First-principles data

With DFT-r2SCAN, we obtain for Ag2HgPbS2Te2 (C2) (+1% [010] uniaxial strain) a lattice constant a of 13.75 Å, a lattice constant b of 6.214 Å, a lattice constant c of 6.195 Å, a density of 6.579 g/cm³, a mean distance to the nearest neighbour of 2.606 Å and a shortest distance from Pb to its first shell of neighbours of 2.588 Å.
Calculations on FeGaAl (I4mm) (at 6 GPa) with DFT-HSE06 yield a lattice constant a of 2.969 Å, a lattice constant c of 8.198 Å, a density of 7.009 g/cm³, a mean distance to the nearest neighbour of 2.450 Å, a shortest distance from Ga to its first shell of neighbours of 2.474 Å and a longest distance from Ga to its first shell of neighbours of 2.969 Å.
Calculations on BNH5Cl (Cmc21) with HSE06+D3 yield a lattice constant a of 6.640 Å, a lattice constant b of 5.936 Å, a lattice constant c of 8.134 Å, a density of 1.353 g/cm³ and a mean distance to the nearest neighbour of 1.198 Å. Measurements on it find a = 6.703, b = 5.923, c = 8.292 Å (150 K, diffraction, on the paper's own axes).
Calculations on SrCuMnGe2 (I-4m2) (+3% [001] uniaxial strain) with DFT-PBEsol yield a lattice constant a of 4.170 Å, a lattice constant c of 10.75 Å, a density of 6.241 g/cm³, a mean distance to the nearest neighbour of 2.622 Å, a shortest distance from Mn to its first shell of neighbours of 2.463 Å and a longest distance from Mn to its first shell of neighbours of 2.463 Å.
With DFT-r2SCAN, we obtain for Ti2Mo2CN (Imm2) (under biaxial strain of -4.5% in the (100) plane) a lattice constant a of 4.349 Å, a lattice constant b of 4.080 Å, a lattice constant c of 8.120 Å, a density of 7.230 g/cm³, a mean distance to the nearest neighbour of 2.023 Å and a shortest distance from Ti to its first shell of neighbours of 2.002 Å.
With DFT-PBEsol, we obtain for Ti2CoAl (I4/mmm) a lattice constant a of 4.074 Å, a lattice constant c of 13.50 Å, a density of 5.385 g/cm³ and a mean distance to the nearest neighbour of 2.570 Å.
With DFT-PBEsol, we obtain for MoCoPt2 (Pmm2) (spins parallel) a lattice constant a of 2.691 Å, a lattice constant b of 4.359 Å, a lattice constant c of 4.774 Å, a density of 16.16 g/cm³ and a mean distance to the nearest neighbour of 2.664 Å.
With DFT-r2SCAN, we obtain for In3Al4As4Bi3 (R3m) (at 2 GPa) a lattice constant a of 4.289 Å, a lattice constant c of 74.05 Å, a density of 5.824 g/cm³, a mean distance to the nearest neighbour of 2.570 Å, a shortest distance from In to its first shell of neighbours of 2.621 Å and a longest distance from In to its first shell of neighbours of 2.881 Å.
With DFT-r2SCAN, we obtain for Hg7Al (Fm-3m) a lattice constant a of 9.259 Å, a density of 11.97 g/cm³ and a mean distance to the nearest neighbour of 3.274 Å.
Calculations on RuI3 (P63/mcm) with r2SCAN+rVV10 yield a lattice constant a of 6.988 Å, a lattice constant c of 6.154 Å, a density of 6.149 g/cm³ and a mean distance to the nearest neighbour of 2.688 Å. In the lab, it shows a = 6.982, c = 6.231 Å (powder) and a density of 6 g/cm³ (hexagonal, 298 K).
Calculations on RuCo2NiPtAl5 (Amm2) with DFT-r2SCAN yield a lattice constant a of 3.052 Å, a lattice constant b of 4.041 Å, a lattice constant c of 20.19 Å, a density of 8.102 g/cm³ and a mean distance to the nearest neighbour of 2.487 Å.
Calculations on Si2HCl5 (P21/c) with r2SCAN+D3(BJ) yield a lattice constant a of 7.173 Å, a lattice constant b of 12.42 Å, a lattice constant c of 9.821 Å, a density of 1.863 g/cm³, a mean distance to the nearest neighbour of 1.898 Å and a β of the conventional cell of 107.1 °.